calcium tellurate in Pbcn, no. 60 was studied in r²SCAN, where its calculated direct gap Eg,dir with spin-orbit coupling included equals 3.22 eV.
Within r²SCAN, the strontium gallium tantalum oxide SrGaTaO₅ in C2/c, no. 15 is found to have a calculated direct gap Eg,dir with spin-orbit coupling included of 4.19 eV.
SrTa2N4 in Cmcm was studied in r²SCAN, where its calculated direct gap Eg,dir with spin-orbit coupling included equals 0.90 eV.
the strontium calcium telluride SrCaTe₂ in R-3m, no. 166 was studied in r²SCAN+rVV10, where its calculated direct gap Eg,dir with spin-orbit coupling included equals 2.68 eV.
Tl₂GeS₃ in P-1, no. 2 was studied in r²SCAN+rVV10, where its calculated direct gap Eg,dir with spin-orbit coupling included equals 1.86 eV.
La₂Hf₂O₅S₂ in I4/mmm, no. 139 was studied in r²SCAN, where its calculated direct gap Eg,dir with spin-orbit coupling included equals 2.60 eV.
Within r²SCAN, YBiO3 in R3c is found to have a calculated direct gap Eg,dir with spin-orbit coupling included of 3.30 eV. When YBiO3 (defective fluorite-type cubic, Fm-3m) is measured, the smallest direct gap is 3.6 eV (film, spectroscopic ellipsometry and optical transmission).
Within r²SCAN+rVV10, Ag₂AlSbTe₄ in I-4, no. 82 is found to have a calculated direct gap Eg,dir with spin-orbit coupling included of 0.85 eV.